According to DFT-r2SCAN, Ti5Ta2Nb2 (P-1) has a DOS at the Fermi level of 1.27 per eV per atom.
At the DFT-r2SCAN level, LaYFe10 (Pmmm, No. 47) shows an E_f of 0.07 eV atom⁻¹.
At the DFT-r2SCAN level, La6IrGa2 (Amm2) shows a hyperbolic bandwidth of 0.00 eV and a mean imaginary dielectric constant ε₂ due to interband transitions at wavelengths of 800 to 2500 nm of 50.
According to DFT-r2SCAN, IrAsP (P2_1, No. 4) has an average partial charge on iridium by Bader partitioning of -0.18 e, an average partial charge on arsenic by Bader partitioning of 0.17 e and an average partial charge on phosphorus by Bader partitioning of 0.02 e.
At the DFT-r2SCAN level, gamma-PbGe4O9 shows a mean atomic volume of 12.8 Å^3/atom. In the lab, it shows a volume of 12.59 Å³/atom (diffraction).
At the DFT-r2SCAN level, LiEu2Fe2N3 (C2/c, No. 15) shows an average volume of lithium atoms by Bader partitioning of 3.3 Å3, an average volume of europium atoms by Bader partitioning of 18.9 Å3, an average volume of iron atoms by Bader partitioning of 14.9 Å3 and an average volume of nitrogen atoms by Bader partitioning of 14.4 Å3.
At the r²SCAN+rVV10 level, Sr2MnGeSe5 (Cmc2_1, No. 36) shows a per-atom electron population of the occupied Mn(3d) states of 5.3, a Mn 3d-band center vs. E_F (occupied states) of -2.91 eV, a per-atom electron population of the occupied Ge(4s) states of 1.3, a Ge 4s-band center vs. E_F (occupied states) of -10.05 eV, a per-atom electron population of the occupied Ge(4p) states of 2.3 and a per-atom electron population of the occupied Se(4p) states of 4.9.
At the DFT-r2SCAN level, HfZr2N3 (Immm) shows an abs. cross section per particle volume (small sphere in water, 400–700 nm) of 69 μm²/μm³ and an abs. cross section per particle volume (small sphere in water, 700–1350 nm) of 0.74 μm²/μm³.
At the DFT-r2SCAN level, Zr4Ru7Ge6 (Im-3m, No. 229) shows a bulk modulus B of 202 GPa.
According to DFT-r2SCAN, pyrochlore Eu2Ti2O7 has a mean atomic volume of 12.1 Å^3/atom. Experimentally, it has a volume of 12.08 Å³/atom (293 K, diffraction).
According to r²SCAN+rVV10, Fr2Ga2As2O (C2/m, No. 12) has a minimum Ga–O interatomic distance of 1.87 Å, a minimum Ga–As interatomic distance of 2.52 Å and a minimum Fr–O interatomic distance of 3.29 Å.
At the r²SCAN shifted to the HSE06 gap level, Sc2(SeO4)3 (P21/c) shows an absorption threshold for vertical transitions at α = 1 μm⁻¹ of 6.33 eV, a calculated blueshift of the absorption onset from the bandgap of 0.21 eV, an absorption threshold for vertical transitions at α = 10 μm⁻¹ of 6.72 eV, a coefficient of direct absorption for 589 nm light of 0.00 per μm and a photovoltaic efficiency limit of a 0.5 μm film from direct optical transitions of 0.0 %.
According to DFT-r2SCAN, SrCa2Au2 (P4/mbm, No. 127) has an abs. cross section per particle volume (small sphere in water, 400–700 nm) of 47 μm²/μm³ and an abs. cross section per particle volume (small sphere in water, 700–1350 nm) of 5.1 μm²/μm³.
According to DFT-r2SCAN, Hf2Ni3Pt3 (Pmmm) has an E_f of -0.84 eV atom⁻¹.
According to DFT-r2SCAN, Mn2PtZn (F-43m, No. 216) has an abs. cross section per particle volume (small sphere in water, 400–700 nm) of 16 μm²/μm³ and an abs. cross section per particle volume (small sphere in water, 700–1350 nm) of 8.3 μm²/μm³.
At the r²SCAN+rVV10 level, Sr3In2As4 (Pnnm) shows a per-atom electron population of the occupied In(5s) states of 1.1, a barycentre of the filled part of the In 5s band referenced to the valence band edge E_v of -5.97 eV, a per-atom electron population of the occupied In(5p) states of 1.8, a per-atom electron population of the occupied As(4s) states of 1.7, a barycentre of the filled part of the As 4s band referenced to the valence band edge E_v of -10.11 eV and a per-atom electron population of the occupied As(4p) states of 4.3.
At the r²SCAN+rVV10 level, C10H10K2O8S2 (P2_1/c, No. 14) shows an electron band mass of 1.80 mₑ.
At the DFT-r2SCAN level, La8Sn5As (I-4, No. 82) shows a modulus of rigidity of 26.6 GPa, a Young's modulus of elasticity of 67.6 GPa, a Poisson's ratio σ of 0.27, a mass density of 6.38 g/cm3, a bulk modulus of 49.6 GPa and a universal elastic anisotropy index of 0.23.
According to DFT-r2SCAN, MgCrRu2 (P4/mmm) has a net spin moment of 0.00 μB per atom.
According to DFT-r2SCAN, La3Pt8Ag (R3m) has a per-atom electron population of the occupied La(5d) states of 2.2, a La 5d-band center vs. E_F (occupied states) of -3.36 eV, a per-atom electron population of the occupied La(4f) states of 0.2, a La 4f-band center vs. E_F (occupied states) of -2.59 eV, a per-atom electron population of the occupied Pt(5d) states of 8.9 and a Pt 5d-band center vs. E_F (occupied states) of -3.36 eV.
According to DFT-r2SCAN, La4Ge2N (Cmce, No. 64) has a per-atom electron population of the occupied La(5d) states of 1.8, a La 5d-band center vs. E_F (occupied states) of -2.19 eV, a per-atom electron population of the occupied La(4f) states of 0.2, a La 4f-band center vs. E_F (occupied states) of -1.88 eV, a per-atom electron population of the occupied Ge(4s) states of 1.4 and a Ge 4s-band center vs. E_F (occupied states) of -7.92 eV.
According to DFT-r2SCAN, Ca3Ga3Ge2 (Cmcm, No. 63) has a mean imaginary dielectric constant ε₂ due to interband transitions at wavelengths of 800 to 2500 nm of 18.
According to r²SCAN+U shifted to the HSE06 gap, Ca2CrNbO6 (I4/m, No. 87) has an absorption threshold for vertical transitions at α = 1 μm⁻¹ of 4.37 eV, a calculated blueshift of the absorption onset from the bandgap of 0.77 eV, an absorption threshold for vertical transitions at α = 10 μm⁻¹ of 4.51 eV, a coefficient of direct absorption for 589 nm light of 0.00 per μm and a photovoltaic efficiency limit of a 0.5 μm film from direct optical transitions of 0.0 %.
According to r²SCAN+rVV10, Y2CBr2 (R-3m, No. 166) has a K/G of 1.65, a longitudinal wave velocity of 3.86 km/s, a shear sound velocity of 2.24 km/s, an average acoustic velocity of 2.48 km/s, a characteristic Debye temperature Θ of 257 K and an amorphous limit of the lattice thermal conductivity of 0.56 W/m·K.
According to GW (G0W0 from r²SCAN), BiZn2VO6 (P-1, No. 2) has a calculated VBM–CBM gap of 4.66 eV. Experiment gives it a band gap of 2.4 eV (powder, diffuse reflectance).
According to DFT-r2SCAN, Ni6Ga2H (Fm-3m) has an abs. cross section per particle volume (small sphere in water, 400–700 nm) of 19 μm²/μm³ and an abs. cross section per particle volume (small sphere in water, 700–1350 nm) of 2.4 μm²/μm³.
According to DFT-r2SCAN, Y2Rh5InSi2 (P4/mbm, No. 127) has a plasma frequency ω_p of 3.35 eV, an rms electron group velocity at E_F of 5.10 ×10⁵ m/s, an interconnect figure of merit ρλ of 23.6 ×10⁻¹⁶ Ω m², a smallest principal plasma frequency of 1.82 eV, a Drude plasma energy (maximum over directions) of 5.21 eV and a resistivity–mean free path product along the best axis of 10.4 ×10⁻¹⁶ Ω m².
At the DFT-r2SCAN level, Pt4Sb (Imma, No. 74) shows an imaginary part of the interband dielectric function at 3 eV of 19 and an imaginary part of the interband dielectric function at 5 eV of 8.5.
At the DFT-r2SCAN level, Mg2Co2Al (Immm) shows a plasma frequency ω_p of 3.98 eV, an rms electron group velocity at E_F of 4.78 ×10⁵ m/s, an interconnect figure of merit ρλ of 16.6 ×10⁻¹⁶ Ω m², a smallest principal plasma frequency of 2.29 eV, a Drude plasma energy (maximum over directions) of 5.65 eV and a resistivity–mean free path product along the best axis of 9.41 ×10⁻¹⁶ Ω m².
At the DFT-r2SCAN level, SrPt2Sb2 (C2/m, No. 12) shows a mean atomic volume of 24.1 Å^3/atom.
According to DFT-r2SCAN, LaCuGa3 (I4mm, No. 107) has a real part of the dielectric constant at a wavelength of 633 nm of -3.2 and an ε″(633 nm) of 28.
According to r²SCAN+rVV10, Y4SnSbSe2 (P2/m, No. 10) has a mean atomic volume of 26.8 Å^3/atom.